Computed values

r2SCAN run on La2Pd3CuSi4 [P-4m2] finished: heat of formation = -0.85 eV per atom
r2SCAN run on Al3 Ga3 N5 P1 [Pmm2, #25], -0.5% uniaxial strain along [010] finished: mean atomic volume = 12.1 Å3/atom
PET-OMAD-S+D3(BJ) (machine-learned potential) run on AgScSe2 [P3m1] finished: Voigt–Reuss–Hill shear modulus = 12.43 GPa, E_VRH = 35.25 GPa, elastic constant C11 = 92.05 GPa, elastic constant C12 = 50.78 GPa, elastic constant C13 = 62.91 GPa, elastic constant C33 = 115.8 GPa
r2SCAN run on cubic LaAlO₃ [Pm3̄m, #221] finished: mass per unit volume = 6.556 g/cm^3, average distance from each atom to its closest neighbor = 2.049 angstrom, length of lattice vector a = 3.784 angstrom, mean Al-site bond distance (CN = 6) = 1.892 angstrom; vs lab value: a = 3.79 Å (E2_1 (perovskite type)); LaAlO3 (perovskite, R-3c): density = 6.532 g/cm³ (from unit-cell volume)
PBEsol run on strontium copper oxide (SrCu₂O₂) [I4₁/amd, #141], on the lattice of BaCu2O2 finished: minimum optical phonon frequency ω_min at the Γ point (imaginary modes negative) = -33.35 cm^-1, ε∞ (isotropic average) = 5.794, n_avg (long-wavelength limit, mean over directions) = 2.407
GW (G0W0@PBE) run on cubic BN, +2% biaxial strain in the (111) plane finished: calculated smallest valence-to-conduction band gap at the same k-point = 10.58 eV; vs lab value: BN (hexagonal (layered), P63/mmc): smallest direct gap = 6.42 eV (film, 300 K, photocurrent excitation spectroscopy)
r2SCAN+D3(BJ)-ATM+SOC run on C₂H₆Mg [P2₁/c, #14], on the lattice of C2H6Zn finished: harmonic average of the effective mass of holes over crystal directions = 2.021 m_0
r2SCAN run on InGa3AsSb3 [Amm2] (remark: doubtful) finished: k (589 nm) = 1.390
MACE-MPA-0 (machine-learned potential) run on HfZr₂Co₉ intermetallic [R3̄m, #166] finished: Voigt–Reuss–Hill shear modulus = 58.49 GPa, E_VRH = 158.2 GPa, elastic constant C11 = 260.0 GPa, elastic constant C12 = 150.9 GPa, elastic constant C13 = 124.2 GPa, elastic constant C33 = 286.1 GPa
DD-r2SCANH run on C₈H₈OSe₂ [P1̄, #2], at 2 GPa finished: calculated smallest valence-to-conduction band gap at the same k-point = 3.442 eV
optB88-vdW run on indium tin selenide (InSnSe) [R3̄m, #166] finished: heat of formation = -0.27 eV per atom
HSE06+D3(BJ) run on AgGaSTe [P3m1] finished: DOS within ~0.2 eV of EF = 0.356 states/eV per atom